How well do first-principles methods describe CsAuF6 (R-3)?

Lattice constant c. Calculations give 8.195 Å with HSE06 hybrid DFT and 7.973 Å with r2SCAN meta-GGA. Measurements give 8 Å (powder XRD).

Lattice constant a. Calculations give 8.103 Å with HSE06 hybrid DFT and 7.866 Å with r2SCAN meta-GGA. In the lab it is 7.81 Å (powder XRD).

Highest zone-center phonon (calculated without LO-TO splitting). Calculations give 624.3 cm⁻¹ with r²SCAN+D3(BJ)-ATM, 614 cm⁻¹ with DFT (PBEsol) and 623.3 cm⁻¹ with r2SCAN meta-GGA. In the lab it is 640 cm⁻¹ (powder, infrared absorption).